Calculated properties

With PET-OMat-S (machine-learned potential), we obtain for CdSn₂Se₂Te in I4/mmm, no. 139 an average volume per atom of 28.3 Å³/atom.
Calculations on the magnesium zinc chloride MgZn₂Cl₆ in C2/m, no. 12 with MS-B86bl yield a theoretical lowest direct band-gap energy E_dir of 5.139 eV.
Calculations on the barium tin zirconium oxide Ba₂SnZr₃O₉ in P4/mmm, no. 123 with DFT (PBEsol) yield an enthalpy of formation of -3.09 eV/atom.
In experiments on PuSi (Pnma), the saturation moment per atom is 0.165 μB (saturation magnetisation). Calculations on the plutonium silicide PuSi in Fm3̄m, no. 225 with DFT (PBEsol) (remark: not the ground state) yield a magnetic moment of 2.41 Bohr magnetons per atom.
Calculations on Se₂S in C2, no. 5 with TASK (remark: doubtful) yield a hole effective mass (harmonic mean over directions) of 0.504 m_e.
With DFT (PBEsol), we obtain for intermetallic AgCu₂Al₄ in R3̄m, no. 166 an electronic DOS in a window of about ±0.2 eV centered on the Fermi energy of 0.290 states/eV per atom.
With DFT (PBEsol), we obtain for ordered MgS₀.₅Se₀.₂₅Te₀.₂₅ in P3m1, no. 156 (-1% biaxial strain in the (0001) plane) an average volume per atom of 25.6 Å³/atom.
Calculations on HfSSe in P63mc (+1.5% uniaxial strain along [1-100]) with DFT-LDA yield an average volume per atom of 22.6 Å³/atom.
With MACE-MPA-0 (machine-learned potential), we obtain for ordered MnP₀.₂₅As₀.₇₅ in Pm, no. 6 a compression modulus of 96 GPa.
Calculations on ordered La₄AsSbSe₀.₅S₁.₅ in C2/m, no. 12 with DFT (PBEsol) yield an average volume per atom of 28.1 Å³/atom.
With EV93, we obtain for the aluminum copper silver oxide Al₂CuAgO₄ in P6̄m2, no. 187 an electron effective mass m* of 0.73 m_e.
With rVV10, we obtain for Fe₂CrCSn in P4/mmm, no. 123 (remark: doubtful) a lowest optical phonon frequency at Γ (imaginary shown as negative) of 133.8 cm-1.
With DFT (PBEsol), we obtain for the silver bismuth telluride AgBiTe₂ in R3̄m, no. 166 (started as R-3m) an enthalpy of formation of -0.13 eV/atom.
Calculations on ordered Sc₀.₈Al₀.₂N in I4/m, no. 87 with DFT (PBEsol) yield an average volume per atom of 10.7 Å³/atom.
In the lab, C5FeO5 (C2/c) at ambient pressure shows a volume of 16.01 Å³/atom (diffraction). Calculations on C₅FeO₅ in C2/c, no. 15 (at 8 GPa) with rVV10 yield an average volume per atom of 11.7 Å³/atom.
Calculations on AgNiI4 in C2 (+3% shear strain between [010] and [100]) with DFT (r2SCAN) yield a maximum site-projected spin moment of 1.384 μ_B.